When BaAu$_{2}$In (Pnma) is calculated with DFT-r2SCAN, the formation energy is -0.68 eV/atom.

We ran DFT-r2SCAN on LiTi$_{2}$O$_{4}$ (C2/m) and found that its formation energy is -3.06 eV/atom.

We ran r²SCAN+rVV10 on BiCuP$_{2}$Te$_{6}$ (R$\bar{3}$) and found that its formation energy is 0.01 eV/atom.

We ran r²SCAN+rVV10 on rhombohedral FeF$_{3}$ and found that its formation energy is -2.64 eV/atom. Experimentally, it has a formation enthalpy of -1042.3 kJ/mol (298 K).

When BaCaSn (Pnma) is calculated with r²SCAN+rVV10, the formation energy is -0.84 eV/atom.

When 3R-NbS$_{2}$ is calculated with rev-vdW-DF2, the formation energy is -1.13 eV/atom. As measured, NbS2 (phase not stated) has a formation enthalpy of -356 kJ/mol (298.15 K).

When TaNi$_{9}$Sb$_{2}$ (P4/mmm) is calculated with DFT-r2SCAN, the formation energy is -0.17 eV/atom.

We ran r²SCAN+U on Cu$_{3}$ZnW$_{4}$O$_{16}$ (P1) and found that its formation energy is -1.83 eV/atom.

When NiPt$_{5}$ (Cmmm) is calculated with DFT-r2SCAN, the formation energy is -0.07 eV/atom.

When Cu$_{2}$MgSiSe$_{2}$S$_{2}$ (Pmn2$_{1}$) is calculated with DFT-HSE06, the formation energy is -0.76 eV/atom.

We ran DFT-r2SCAN on SmAgAs2 (Pnma) and found that its formation energy is -0.90 eV/atom.

We ran DFT-r2SCAN on NaClO$_{4}$ (Pnma) and found that its formation energy is -0.62 eV/atom. Experimentally, NaClO4 (orthorhombic (H0_1), Cmcm) has a formation enthalpy of -385.5 kJ/mol (298 K).

We ran DFT-r2SCAN on CaF2-type PtGa$_{2}$ and found that its formation energy is -0.63 eV/atom.

We ran DFT-r2SCAN on CaNb$_{2}$O$_{4}$ (Pbcm) and found that its formation energy is -2.92 eV/atom.

When Bi8Se9 (R-3m) is calculated with r²SCAN+rVV10, the formation energy is -0.38 eV/atom. As measured, Bi8Se9 (R-3m) has a formation enthalpy of -500 kJ/mol (powder, 298 K, EMF of concentration cells).

We ran DFT-r2SCAN on Pd$_{7}$ZnP$_{2}$ (I4/mmm) and found that its formation energy is -0.50 eV/atom.

When BaSrCuSi (R3m) is calculated with r²SCAN+rVV10, the formation energy is -0.33 eV/atom.

When Ta$_{3}$Cr$_{8}$Al (P3m1) is calculated with DFT-r2SCAN, the formation energy is 0.07 eV/atom.

We ran DFT-r2SCAN on Mg$_{2}$CrGa$_{3}$ (Amm2) and found that its formation energy is -0.09 eV/atom.

When NbReSi (Ima2) is calculated with DFT-r2SCAN, the formation energy is -0.57 eV/atom.

When LiTbSb$_{2}$ (P4/nmm) is calculated with DFT-r2SCAN, the formation energy is -0.95 eV/atom.

We ran DFT-r2SCAN on Ca$_{2}$HfO$_{4}$ (Pbam) and found that its formation energy is -3.53 eV/atom.

We ran r²SCAN+D4 on Y$_{2}$SiI$_{2}$ (R$\bar{3}$m) and found that its formation energy is -1.35 eV/atom.

When Cd$_{2}$FeSbO$_{6}$ (R3) is calculated with DFT-r2SCAN, the formation energy is -1.52 eV/atom.

We ran DFT-r2SCAN on Zn$_{3}$Mo$_{2}$O$_{9}$ (P2$_{1}$/m) and found that its formation energy is -1.93 eV/atom.

We ran DFT-r2SCAN on Hf$_{5}$NiSb$_{3}$ (P6$_{3}$/mcm) and found that its formation energy is -0.58 eV/atom.

When La$_{5}$Bi$_{4}$Se (Immm) is calculated with DFT-PBEsol, the formation energy is -1.24 eV/atom.

We ran DFT-r2SCAN on Na$_{2}$Ca$_{2}$Si$_{5}$O$_{13}$ (P$\bar{1}$) and found that its formation energy is -3.00 eV/atom.

When Zr$_{2}$AgCd (P4mm) is calculated with DFT-r2SCAN, the formation energy is -0.10 eV/atom.

When Y$_{5}$Mg$_{4}$Ru$_{4}$ (I4/mmm) is calculated with DFT-r2SCAN, the formation energy is -0.23 eV/atom.

We ran DFT-r2SCAN on ordered LaI$_{1.5}$Cl$_{1.5}$ (P$\bar{6}$) and found that its formation energy is -2.26 eV/atom.

When MgCoGe$_{2}$O$_{6}$ (C2/c) is calculated with r²SCAN+U, the formation energy is -2.06 eV/atom.